{"compound": "Al3In2As2Sb3", "space_group": "R3m", "system": "biaxial ε_∥ = -4.5%, (0001) plane", "method": "SevenNet-0 (machine-learned potential)", "volume [Å3/atom]": 28.5}
{"compound": "Zn3PdCu4", "space_group": "Im-3m", "method": "PET-OMat-S (machine-learned potential)", "volume [Å3/atom]": 13.2}
{"compound": "GaInAlCo4Ge", "space_group": "Pmm2", "method": "PET-OMat-S (machine-learned potential)", "volume [Å3/atom]": 12.9}
{"compound": "intermetallic ScCuIn", "space_group": "P63/mmc", "method": "HSE06", "volume [Å3/atom]": 19.1}
{"compound": "InGaZnO4 (indium gallium zinc oxide)", "space_group": "R3m", "system": "[0001] axis strained uniaxially by +2%", "method": "PET-OMAD-S+D3(BJ) (machine-learned potential)", "volume [Å3/atom]": 11.6}
{"compound": "Cs4AgI3 (cesium silver iodide)", "space_group": "Cmmm", "method": "vdW-DF3-opt1", "volume [Å3/atom]": 53.8}
{"compound": "YNiHgGe2 (yttrium nickel mercury germanide)", "space_group": "I-4m2", "system": "biaxial ε_∥ = +1.5%, (001) plane", "method": "r²SCAN", "volume [Å3/atom]": 18.9}
{"compound": "MgAl2O4 spinel", "space_group": "Fd-3m", "system": "+2.4% uniaxial strain along [111]", "lab value": "unstrained MgAl2O4 (Fd-3m): volume 9.42 Å³/atom (diffraction)", "method": "rigid-ion Morse (force field)", "volume [Å3/atom]": 9.5}
{"compound": "Pb2HgZn3O6", "space_group": "P3m1", "method": "PBEsol+D3(BJ)", "volume [Å3/atom]": 15.0}
{"compound": "intermetallic AuNiIn", "space_group": "F-43m", "method": "r²SCAN", "volume [Å3/atom]": 19.3}
{"compound": "intermetallic ZrTiPd", "space_group": "P4/nmm", "system": "biaxial ε_∥ = -0.8%, (001) plane", "method": "HSE06", "volume [Å3/atom]": 17.8}
{"compound": "TiAl7", "space_group": "P2/m", "method": "TPSS", "volume [Å3/atom]": 16.1}
{"compound": "intermetallic NiPtAl2", "space_group": "P4/mmm", "system": "[001] axis strained uniaxially by -0.8%", "method": "r2SCAN+rVV10", "volume [Å3/atom]": 13.1}
{"compound": "intermetallic ZrZnAl2", "space_group": "Cmmm", "method": "HSE06", "volume [Å3/atom]": 16.8}
{"compound": "wurtzite AlSb", "system": "biaxial ε_∥ = -1.5%, (0001) plane", "lab value": "unstrained AlSb (F-43m): volume 28.86 Å³/atom (diffraction)", "method": "PET-MAD-S 1.6 (machine-learned potential)", "volume [Å3/atom]": 28.9}
{"compound": "CdN6 (cadmium nitride)", "space_group": "C2", "method": "LDA", "volume [Å3/atom]": 12.6}
{"compound": "CsCl-type AlRh", "system": "biaxial ε_∥ = -3%, (110) plane", "method": "HSE06", "volume [Å3/atom]": 12.6}
{"compound": "AgCs2GaF6", "space_group": "P-3m1", "method": "GGA-PBEsol", "volume [Å3/atom]": 20.3}
{"compound": "Ga4BiSb3", "space_group": "P-43m", "method": "optB88-vdW", "volume [Å3/atom]": 31.3}
{"compound": "intermetallic Zr4PtAg", "space_group": "P4/mmm", "method": "HSE06", "volume [Å3/atom]": 20.7}
{"compound": "MgZn4HgO6 (magnesium zinc mercury oxide)", "space_group": "C2", "method": "r²SCAN", "volume [Å3/atom]": 10.5}
{"compound": "CuTa2Sb3 (copper tantalum antimonide)", "space_group": "P-4m2", "method": "LDA", "volume [Å3/atom]": 19.0}
{"compound": "Rh2O3(II)-type In2O3", "system": "[010] axis strained uniaxially by +0.75%", "lab value": "unstrained In2O3 (R-3c): volume 12.61 Å³/atom (diffraction)", "method": "r2SCAN+D4", "volume [Å3/atom]": 12.3}
{"compound": "AlNbO4", "space_group": "Pnc2", "method": "GGA-PBEsol", "volume [Å3/atom]": 10.1}
{"compound": "Al4PAs2Sb", "space_group": "I-42m", "method": "r²SCAN", "volume [Å3/atom]": 23.7}
{"compound": "CsCl-type RuSi", "method": "r²SCAN", "volume [Å3/atom]": 12.4}
{"compound": "CsI3", "space_group": "R-3m", "lab value": "CsI3 (Pnma): volume 47.45 Å³/atom (diffraction)", "method": "GGA-PBEsol", "volume [Å3/atom]": 45.2}
{"compound": "Ti3Ir2NiZn3", "space_group": "P-62m", "method": "r2SCAN+rVV10", "volume [Å3/atom]": 14.3}
{"compound": "intermetallic PdNi2Al", "space_group": "P4/mmm", "method": "HISS", "remark": "doubtful: the cell isn't fully relaxed", "volume [Å3/atom]": 12.5}
{"compound": "Hf2InN (hafnium indium nitride)", "space_group": "R3m", "method": "HSE06", "volume [Å3/atom]": 16.8}
{"compound": "VRuAs (vanadium ruthenium arsenide)", "space_group": "F-43m", "method": "GGA-PBEsol", "volume [Å3/atom]": 15.6}
{"compound": "PdSe2 (palladium selenide)", "space_group": "Pa-3", "lab value": "PdSe2 (Pbca): volume 21.20 Å³/atom (diffraction)", "method": "BEEF-vdW", "volume [Å3/atom]": 21.2}